Li2PtOsO6 (space group R-3) (-3% biaxial strain parallel to (0001)) was studied in MACE-MPA-0 (machine-learned potential), where its volume equals 10.0 Å³/atom. Within vdW-DF-cx, an atomically thin sheet of CaSn3O4 is found to have a calculated smallest direct gap of 2.199 eV. Within DFT (r2SCAN), InBP2 (space group P-4m2) (+3% biaxial strain parallel to (001)) is found to have an energy relative to the unstrained cell of 16.55 meV/atom and a mean in-plane stress, positive in tension of 4.811 GPa. Within r²SCAN+SOC, YLuP4C4 (space group P4/m) is found to have a density of states within about 0.2 eV of the Fermi level of 0.401 states/eV per atom. Within vdW-DF2, Ni4Pd (space group Immm) is found to have a magnetic moment of 0.57 μB/atom. Within DFT-LDA, GeSi3O8 (space group C2/m) (under uniaxial strain of +2% in the [001] direction) is found to have an electron effective mass of 0.48 m_e. Within MACE-MPA-0+D3(BJ) (machine-learned potential), Ge2S3Se (space group P3m1) is found to have a bulk modulus of 48 GPa. Within DFT (PBE), CdF2 (space group P4_2/mnm) (-1.2% biaxial strain parallel to (001)) is found to have a calculated band gap of 2.85 eV. When unstrained CdF2 (Fm-3m) is measured, the band gap is 7.8 eV (an indirect gap, at an unstated temperature). Within GW (G0W0 from PBE), low quartz (SiO2) (-4.5% biaxial strain parallel to (0001)) is found to have a calculated band gap of 9.06 eV. Experimentally, SiO2 (P3221) has an optical gap of 8.5 eV (the onset of absorption, not the exciton's peak, at 80 K, by optical absorption, on a single crystal). Sr2TiTaO6 (space group P4/mmm) was studied in DFT (r2SCAN), where its density of states within about 0.2 eV of the Fermi level equals 0.206 states/eV per atom. HfW2N3 (space group P-3m1) was studied in DFT (PBEsol), where its density equals 15.62 g/cm³, its mean distance to the nearest neighbour equals 2.161 Å, its lattice constant a equals 3.053 Å, its lattice constant c equals 7.746 Å and its mean distance from the W site to its 6 nearest neighbours equals 2.187 Å. Within PET-MAD-S 1.6 (machine-learned potential), InBeN (space group Cmce) is found to have a shear modulus (Hill average) of 43.64 GPa and a Young's modulus (Hill average) of 107.9 GPa. LaIrIn5 (space group P4/mmm) was studied in DFT (PBEsol), where its calculated band gap equals 0.00 eV. As4SeO (space group Pc) was studied in rev-vdW-DF2, where its volume equals 20.4 Å³/atom. BaSrZr2O6 (space group Cmmm) was studied in DFT (PBEsol), where its calculated smallest direct gap equals 3.296 eV. TaNbSb2 (space group Imm2) (+1.6% biaxial strain parallel to (100)) was studied in DFT (PBEsol), where its energy relative to the unstrained cell equals 4.050 meV/atom and its mean in-plane stress, positive in tension equals 2.196 GPa. CaAl2Si2 (space group P-3m1) (+1% biaxial strain parallel to (0001)) was studied in DFT (PBEsol), where its lowest optical phonon at the zone centre (negative if imaginary) equals 118.3 cm⁻¹. Within PBE+U, AgTlVO4 (space group Pnma) is found to have a magnetic moment of 0.00 μB/atom. Within PW91, Ag3Cu2In (space group P-6m2) (under biaxial strain of +3% in the (0001) plane, other dimensions fixed) is found to have a calculated band gap of 0.00 eV. Ge2SiC (space group P-4m2) (-1% biaxial strain parallel to (001)) was studied in revPBE+D3(BJ), where its density of states within about 0.2 eV of the Fermi level equals 0.047 states/eV per atom, its energy relative to the unstrained cell equals 2.130 meV/atom and its mean in-plane stress, positive in tension equals -2.134 GPa. Within DFT (PBE), GaSb is found to have a bulk modulus of 45 GPa. Experimentally, it has a bulk modulus of 56.5 GPa. Ca2TiMoO6 (space group I4/m) (on the lattice of Sr2TiMoO6) was studied in rSCAN, where its density of states within about 0.2 eV of the Fermi level equals 0.339 states/eV per atom and its spin polarisation near the Fermi level equals 88.37 %. AlNbO4 (space group P-4m2) (at a pressure of 20 GPa) was studied in DFT (PBE) (remark: without LO-TO splitting), where its highest zone-center phonon equals 791 cm-1. Within DFT (r2SCAN), Sr2ZnBi2 (space group Ibam) (+1.2% uniaxial strain along [001]) (remark: doubtful) is found to have a density of states within about 0.2 eV of the Fermi level of 0.037 states/eV per atom.